Computed values

Task: estimate the r²SCAN+rVV10 result for SrAgBi (P63/mmc).
Answer: energy of formation -0.7 eV per atom

Task: estimate the r²SCAN+rVV10 result for PbCs2I2Br2 (I4/mmm, No. 139).
Answer: energy of formation -1.5 eV per atom

Q: What does rev-vdW-DF2 give for Sr2SbTe2F3 (P4/nmm, No. 129)?
A: The energy of formation is -2.5 eV per atom.

Q: What does rev-vdW-DF2 give for GaBrCl2 (C2/m, No. 12)?
A: The energy of formation is -1.1 eV per atom.

Task: estimate the HSE06 result for AcNaO2 (R-3m, No. 166).
Answer: energy of formation -2.6 eV per atom

Task: estimate the r2SCAN result for NaMg4TlGa2 (I4/mcm).
Answer: energy of formation 0.0 eV per atom

Experiment gives Rh2Y (Fd-3m) a formation enthalpy of -196 kJ/mol (by direct-synthesis calorimetry).
Task: estimate the PBEsol result for C15 Rh2Y.
Answer: energy of formation -0.7 eV per atom

Q: What does r2SCAN give for Be3Cr2B (P6_3/mmc, No. 194)?
A: The energy of formation is -0.2 eV per atom.

Task: estimate the PBE result for PdLiH3 (Pm-3m, No. 221).
Answer: energy of formation -0.3 eV per atom

Task: estimate the r2SCAN result for Li3Sr2Cu2N3 (Cmmm).
Answer: energy of formation -0.5 eV per atom

Task: estimate the r2SCAN result for Rb2AuBi (Cmcm).
Answer: energy of formation -0.5 eV per atom

Task: estimate the r²SCAN+D4 result for NbTe4Br (C2/c, No. 15).
Answer: energy of formation -0.5 eV per atom

Q: What does r2SCAN give for Fe2KAs2 (I4/mmm, No. 139)?
A: The energy of formation is -0.4 eV per atom.

Q: What does BEEF-vdW give for AlCu4Ca (Cmmm, No. 65)?
A: The energy of formation is -0.2 eV per atom.

Task: estimate the r2SCAN result for GaZn2AgSe4 (I-4, No. 82).
Answer: energy of formation -0.7 eV per atom

Task: estimate the r²SCAN+D4 result for POBr9 (P2_1/m, No. 11).
Answer: energy of formation -0.4 eV per atom

Q: What does r²SCAN+rVV10 give for GeAs2Te2 (C2/m, No. 12)?
A: The energy of formation is 0.0 eV per atom.

Q: What does HSE06+D3 give for RbPS2 (Imma)?
A: The energy of formation is -0.8 eV per atom.

Q: What does r2SCAN give for TiPbS2 (R-3m, No. 166)?
A: The energy of formation is -1.2 eV per atom.

Task: estimate the r2SCAN result for Mg2IrSn2 (I41/amd).
Answer: energy of formation -0.4 eV per atom

As measured, ScF3 (Pm-3m) has a formation enthalpy of -389.4 kcal/mol (298 K).
Q: What does r2SCAN give for cubic scandium fluoride?
A: The energy of formation is -4.2 eV per atom.

Task: estimate the r2SCAN result for Sr3O5 (C2/m, No. 12).
Answer: energy of formation -2.3 eV per atom

Task: estimate the LDA result for TlLiI2 (I4/mcm, No. 140).
Answer: energy of formation -0.9 eV per atom

Q: What does r2SCAN give for PtBeSi (Pnma)?
A: The energy of formation is -0.4 eV per atom.

Task: estimate the r2SCAN result for Sn2Sr (P-3m1, No. 164).
Answer: energy of formation -0.6 eV per atom

Q: What does r²SCAN+rVV10 give for PbSnCl2F2 (Pmn21)?
A: The energy of formation is -2.0 eV per atom.

Q: What does r²SCAN+rVV10 give for Au3Rb4Br (Im-3m, No. 229)?
A: The energy of formation is -0.7 eV per atom.

Q: What does r²SCAN+rVV10 give for PtNiTe2 (R3m, No. 160)?
A: The energy of formation is -0.2 eV per atom.

Experiment gives Ca2Nb2O7 (P21) a formation enthalpy of -3346 kJ/mol (298.15 K).
Task: estimate the r2SCAN result for calcium pyroniobate (Ca2Nb2O7) (Pna2_1, No. 33).
Answer: energy of formation -3.2 eV per atom

Q: What does r²SCAN+rVV10 give for Sr10As9 (R-3m, No. 166)?
A: The energy of formation is -1.2 eV per atom.

Q: What does r2SCAN give for BaCs3F5 (P-6m2, No. 187)?
A: The energy of formation is -3.2 eV per atom.

Task: estimate the r²SCAN+rVV10 result for Pt3Rb2Te4 (Fmmm, No. 69).
Answer: energy of formation -0.7 eV per atom